{"compound": "diniobium pentoxide (Nb2O5)", "space_group": "Pmmn", "measured": "Nb2O5 (phase not stated): formation enthalpy -462.96 kcal/mol (298 K)", "method": "RPBE", "remark": "doubtful: it includes the strain energy of another functional's geometry", "formation energy [eV per atom]": -2.55}
{"compound": "ordered GeSSe0.5Te0.5", "space_group": "P3m1", "method": "PET-OMat-S (machine-learned potential)", "remark": "doubtful: it includes the strain energy of another functional's geometry", "formation energy [eV per atom]": -0.08}
{"compound": "LiAlPI", "space_group": "R3m", "method": "DFT (LDA)", "formation energy [eV per atom]": -0.25}
{"compound": "RhCoCuNi", "space_group": "C2", "method": "SevenNet-0 (machine-learned potential)", "formation energy [eV per atom]": 0.10}
{"compound": "ordered HgS0.5Se0.25Te0.25", "space_group": "P3m1", "method": "DFT (PBEsol)", "remark": "doubtful", "formation energy [eV per atom]": -0.14}
{"compound": "Cd3ZnSe4", "space_group": "Pmc21", "method": "DFT (r2SCAN)", "formation energy [eV per atom]": -0.77}
{"compound": "Ag2CuIn", "space_group": "P3m1", "method": "DFT (PBEsol)", "formation energy [eV per atom]": 0.13}
{"compound": "yttrium orthotantalate (YTaO4)", "space_group": "P-4m2", "measured": "YTaO4 (M' monoclinic, P2/c): formation enthalpy -2067 kJ/mol (powder, 298 K, oxide melt solution calorimetry with literature oxide enthalpies)", "method": "MACE-MPA-0 (machine-learned potential)", "formation energy [eV per atom]": -3.20}
{"compound": "Nb3C2", "space_group": "P6_3/mmc", "method": "AM05", "remark": "doubtful: it includes the strain energy of another functional's geometry", "formation energy [eV per atom]": -0.41}
{"compound": "Ni4AlAs3", "space_group": "P-3m1", "system": "P-3m1 site ordering, fraction of unlike pairs = 25%", "method": "DFT (PBE)", "remark": "doubtful: it includes the strain energy of another functional's geometry", "formation energy [eV per atom]": -0.31}
{"compound": "Er2Co17B3", "space_group": "R-3m", "method": "DFT (PBE)", "formation energy [eV per atom]": -0.08}
{"compound": "WReSeTe3", "space_group": "P3m1", "method": "DFT (LDA)", "remark": "doubtful: it includes the strain energy of another functional's geometry", "formation energy [eV per atom]": 0.08}
{"compound": "ordered In0.5Sc0.5N", "space_group": "C2/m", "method": "DFT (PBEsol)", "formation energy [eV per atom]": -0.94}
{"compound": "ordered WS1.5Se0.5", "space_group": "P3m1", "method": "MS2", "remark": "doubtful: it includes the strain energy of another functional's geometry", "formation energy [eV per atom]": -0.76}
{"compound": "Li2BiNbO6", "space_group": "R3", "method": "revTPSS", "remark": "doubtful: it includes the strain energy of another functional's geometry", "formation energy [eV per atom]": -1.81}
{"compound": "ordered Hf0.5Zr0.5O2", "space_group": "C2/m", "method": "DFT (PBE)", "formation energy [eV per atom]": -3.43}
{"compound": "ScAgBr4", "space_group": "P2/m", "method": "PBE+D3(BJ)", "formation energy [eV per atom]": -1.43}
{"compound": "Al3PAsSb", "space_group": "P3m1", "method": "DFT (PBEsol)", "formation energy [eV per atom]": -0.32}
{"compound": "MoSn2S6", "space_group": "C2/m", "method": "optB88-vdW", "remark": "doubtful: it includes the strain energy of another functional's geometry", "formation energy [eV per atom]": -0.60}
{"compound": "gallium monoarsenide (GaAs)", "measured": "formation enthalpy -17 kcal/mol (298 K)", "method": "DFT (PBEsol)", "formation energy [eV per atom]": -0.32}
{"compound": "Li5PS4Cl2", "space_group": "Amm2", "method": "LAK", "formation energy [eV per atom]": -1.47}
{"compound": "Hg2NiOF4", "space_group": "Cmc21", "method": "PBE+U", "formation energy [eV per atom]": -1.56}
{"compound": "h-magnesium monoxide", "measured": "MgO (Fm-3m): formation enthalpy -601.7 kJ/mol (298 K, Kubaschewski thermochemical tables)", "method": "DFT (LDA)", "formation energy [eV per atom]": -3.04}
{"compound": "LaSc2N3", "space_group": "P-3m1", "method": "r2SCAN+rVV10+SOC", "formation energy [eV per atom]": -1.87}